Simulation summary

Q: What does RPBE give for LaMnSi₂(001) [#63] (d_slab = 4.0 Å)?
A: The density of states within about 0.2 eV of the Fermi level is 0.576 states/eV per atom, the spin polarisation near the Fermi level is -16.74 % and the largest spin moment on one atom is 3.443 μB.

Q: What does DFT (PBE) give for LaLuNa₂S₄ [#12]?
A: The calculated smallest direct gap is 2.513 eV.

Q: What does MS2 give for Hf₂O₈TiV [#8] (remark: doubtful: it includes the strain energy of another functional's geometry)?
A: The formation energy is -3.1 eV per atom.

Task: estimate the DFT (r2SCAN) result for a neutral H interstitial defect in NZr [#194] (36-atom supercell).
Answer: density of states within about 0.4 eV of the Fermi level 0.245 states/eV per atom

Q: What does DFT (PBE) give for NiPtSi₂(110) [#99] (d_slab = 6.9 Å) (remark: doubtful: it includes the strain energy of another functional's geometry)?
A: The surface energy is 0.7 J/m².

Task: estimate the DFT (LDA) result for an As substitutional on Se in MoSeTe [#187] (sublattice concentration 1/8) (remark: doubtful: it includes the strain energy of another functional's geometry).
Answer: substitution energy 1.2 eV

Q: What does DFT (r2SCAN) give for Mo₂Nb₂W₃(100) [#12] (d_slab = 14.8 Å)?
A: The density of states within about 0.2 eV of the Fermi level is 0.632 states/eV per atom.

Task: estimate the rev-vdW-DF2 result for a neutral W-on-Te antisite in NbWS2Te2 [P-6m2] (24-atom cell, from the pure elements).
Answer: formation energy 2.7 eV

Task: estimate the HSE06@PBE result for ordered Mg₀.₇₅Zn₀.₂₅O [#65].
Answer: calculated widest gap near the Fermi level 5.327 eV and calculated gap between filled and empty levels 5.327 eV

Task: estimate the HSE06@PBE result for the (111) surface of diamond cubic Si [Fd-3m] (12.5 Å film, hydrogen-capped).
Answer: electron affinity 3.5 eV

Q: What does DFT (r2SCAN) give for GaTi [R-3m]?
A: The density of states within about 0.4 eV of the Fermi level is 1.013 states/eV per atom.

Task: estimate the hybrid DFT (HSE06) result for In₃P₂Sb(010) [#44] (d_slab = 19.3 Å).
Answer: ionization potential 4.9 eV

Task: estimate the PBE0@PBE result for the (11-20) surface of Al2PSb [R3m] (16.6 Å film).
Answer: calculated band gap 1.7 eV

Task: estimate the DFT (PBE) result for hexagonal GdH₃O₃(0001) (d_slab = 7.2 Å).
Answer: surface energy 0.5 J/m²

Q: What does hybrid DFT (HSE06) give for the (110) surface of HgTe [F-43m] (4.6 Å film)?
A: The electron affinity is 3.4 eV.
Experiment gives HgTe (F-43m) an electron affinity of 5.5 eV.

Task: estimate the MS2 result for the (100) surface of θ-Al2O3 [C2/m] (11.6 Å film).
Answer: electron affinity 2.2 eV
In the lab, Al2O3 (phase not stated) shows an electron affinity of 1.92 eV.

Q: What does DFT (PBE) give for a Hf substitutional on Ti in ordered Zr₀.₅Ti₀.₅Si [#31] (sublattice concentration 1/8)?
A: The density of states within about 0.4 eV of the Fermi level is 0.376 states/eV per atom.

Q: What does DFT (PBEsol) give for tetragonal As₂BaFe₂?
A: The density of states within about 0.2 eV of the Fermi level is 0.641 states/eV per atom.

Q: What does SevenNet-0 (machine-learned potential) give for shcherbinaite (O₅V₂) (remark: doubtful: it relaxed to a cell whose proportions differ from the given one's by over 8%)?
A: The volume is 14 Å³ per atom.
In experiments on O5V2 (Pmmn), the volume is 12.91 Å³/atom (diffraction).

Q: What does PBE+D3(BJ) give for an As substitutional on S (site 2 of 5) in S₅SeSn₂Ti [#156] (sublattice concentration 1/20)?
A: The lattice constant a is 3.599 Å, the lattice constant c is 17.43 Å, the mean distance from the doped site to its 3 nearest neighbours is 2.708 Å and the change in volume per atom is 0.233 %.

Q: What does LAK give for HfTa2NbC4 [P-1]?
A: The density of states within about 0.4 eV of the Fermi level is 0.287 states/eV per atom.

Q: What does DFT (PBEsol) give for ClFRb₂ [#28] (remark: doubtful: it includes the strain energy of another functional's geometry)?
A: The formation energy is -2.2 eV per atom.

Q: What does LDA+U give for Cd₂HgMg₂Te₆Zn [#5] (remark: doubtful: it includes the strain energy of another functional's geometry)?
A: The energy of mixing from MgCdHgTe3 and MgCdZnTe3 in the Imm2 structure is -2.492 meV/atom.

Task: estimate the DFT (PBEsol) result for a neutral Si-on-Ge antisite in SiGe [C2/m] (under -1% of biaxial strain in the (11-20) plane ({110} on the underlying cubic axes), 36-atom cell, Si-rich) (remark: doubtful).
Answer: formation energy 0.0 eV

Q: What does DFT (PBEsol) give for Mn3Fe4 [R-3m]?
A: The density of states within about 0.2 eV of the Fermi level is 1.073 states/eV per atom, the spin polarisation near the Fermi level is 43.11 % and the largest spin moment on one atom is 2.122 μB.

Q: What does DFT (PBE) give for AlNiZr(101̄0) [#189] (d_slab = 11.9 Å)?
A: The surface energy is 2.1 J/m².

Q: What does DFT (r2SCAN) give for Si substituting for As in Ni2Zn2SbAs [P4mm] (1 in 4) (remark: doubtful: it includes the strain energy of another functional's geometry)?
A: The substitution energy is -0.2 eV.

Q: What does DFT (PBEsol) give for a (110) slab of FK (≈11 Å thick, K → Ag substitution at the outermost K sites)?
A: The electron affinity is 4.4 eV.

Task: estimate the DFT (PBEsol) result for a B substitutional on C in ordered Ti₂In₀.₅Al₀.₅C [#187] (sublattice concentration 1/8).
Answer: lattice constant a 3.084 Å, lattice constant c 13.87 Å, mean distance from the doped site to its 6 nearest neighbours 2.149 Å and change in volume per atom 0.953 %

Q: What does GLLB-SC give for ordered WSe₁.₅S₀.₅ [#8]?
A: The calculated smallest direct gap is 1.711 eV.

Task: estimate the PET-OMAD-S (machine-learned potential) result for a neutral Ge-on-Sb antisite (site 2 of 2) in GeSb2S4 [R3m] (28-atom cell, from the pure elements) (remark: doubtful: it includes the strain energy of another functional's geometry).
Answer: formation energy -0.2 eV

Q: What does SevenNet-l3i5+D3(BJ) (machine-learned potential) give for BaIO₂Sc [#63]?
A: The formation energy is -2.8 eV per atom.